Calculated properties

cubic TiGeO$_{4}$ [F$\bar{4}$3m, No. 216] by WC -> computed lowest direct band-gap energy E$_{dir}$ 4.492 eV
cubic Li$_{2}$CdPd [Fm$\bar{3}$m, No. 225], in the Li$_{2}$CdPb lattice by r2SCAN -> computed energy gap 0.00 eV
hexagonal Cu$_{2}$NiSe$_{3}$ [P$\bar{6}$m2, No. 187], 1.5 GPa by SevenNet-l3i5 (machine-learned potential) -> V/N 19.3 A^3/atom
tetragonal MnFe$_{2}$Pd$_{9}$ [P4/mmm, No. 123], in the MnFe$_{2}$Ni$_{9}$ lattice by PBE -> mean NN distance 2.506 Å, average Pd-site bond length (12 nearest neighbors) 2.513 Å
monoclinic BaLaPd$_{4}$As$_{4}$ [C2/m, No. 12] by PBEsol -> DOS near E$_{F}$ (about ±0.2 eV) 0.387 states/eV per atom
orthorhombic NiGe$_{2}$ [Cmce, No. 64] by LDA (remark: doubtful: it includes the strain energy of another functional's geometry) -> heat of formation -0.24 eV/atom
rhombohedral Rb$_{4}$PtPd [R$\bar{3}$m, No. 166], in the K$_{4}$PtPd lattice by PBEsol -> Hill-averaged shear modulus G$_{H}$ 6.25 GPa, aggregate Young's modulus Y (VRH) 17.03 GPa, C11 28.77 GPa, C12 16.19 GPa, C13 17.48 GPa
VSSe, isolated sheet, in the MoSSe lattice by MS2 -> ionisation energy 6.01 eV
Ta$_{3}$AlC$_{2}$ MAX phase, (10$\bar{1}$0) plane strained biaxially by +1.2% by PET-OMat-S (machine-learned potential) -> strain energy per atom 4.955 meV atom⁻¹, average in-plane normal stress (+ tensile, − compressive) 4.813 GPa
orthorhombic Li$_{3}$VO$_{4}$ [Pnma, No. 62], +3% strain along [001], no Poisson relaxation by r2SCAN -> mean NN distance 1.810 Å, shortest O–X distance (X in the first shell) 1.715 Å, longest O–X distance (X = first-shell neighbor) 1.966 Å
tetragonal CrNbN$_{2}$ [P4/mmm, No. 123] by AM05 -> computed energy gap 0.00 eV
orthorhombic ordered Hf$_{0.25}$Zr$_{0.75}$O$_{2}$ [Pmm2, No. 25], ε_[010] = +2%, uniaxial by PET-MAD-S 1.6 (machine-learned potential) -> strain energy per atom 3.349 meV atom⁻¹, uniaxial stress σ (positive in tension) 4.830 GPa
cubic FeSi [Fm$\bar{3}$m, No. 225] by PBE (remark: not the ground state) -> V/N 13.3 A^3/atom
trigonal PbGe$_{2}$C$_{3}$ [P3m1, No. 156] by WC -> direction-averaged hole mass m$_{h}$ (harmonic mean) 0.244 m0
Zr$_{2}$AlC MAX phase [P6$_{3}$/mmc, No. 194], 3 GPa by PBEsol -> DOS near E$_{F}$ (about ±0.2 eV) 0.348 states/eV per atom
elpasolite Cs2NaBiF6 [Fm-3m] by PBE+U -> V/N 19.8 A^3/atom; vs expt.: volume = 19.40 Å³/atom (diffraction)
MnSiCl6 [R3] by rev-vdW-DF2 -> net spin moment 0.62 Bohr magnetons per atom
monoclinic PtPdMg$_{2}$ [C2/m, No. 12] by PET-OMAD-S (machine-learned potential) (remark: without LO-TO splitting) -> highest optical phonon frequency at Γ 357 cm-1
orthorhombic Pb$_{2}$ZrTiO$_{6}$ [Pmm2, No. 25], (001) plane strained biaxially by -2.25% by PBEsol (remark: doubtful) -> average electron effective mass 1.06 m0
ScGa3Al4N8 [Cm] by MACE-MPA-0 (machine-learned potential) (remark: without LO-TO splitting) -> highest optical phonon frequency at Γ 761 cm-1
rock-salt SrSe [Fm$\bar{3}$m, No. 225], biaxially strained by +3% in the (001) plane, cell otherwise fixed by GW (G0W0 from PBE) -> computed lowest direct band-gap energy E$_{dir}$ 4.112 eV; vs expt.: unstrained SrSe (NaCl type, Fm-3m): smallest direct gap = 4.47 eV (single crystal, 2 K, direct gap at X point)
cubic Er$_{3}$AlN [Pm$\bar{3}$m, No. 221] by PBEsol -> cell parameter a 4.720 Å, volumetric mass density 8.572 g/cm3, mean NN distance 2.555 Å; vs expt.: a = 4.698 Å (X-ray powder diffraction)
MnP-type CoP by LDA -> DOS near E$_{F}$ (about ±0.2 eV) 0.516 states/eV per atom
tetragonal Ba$_{3}$Hf$_{2}$SnO$_{9}$ [P4/mmm, No. 123] by PBEsol -> heat of formation -3.14 eV/atom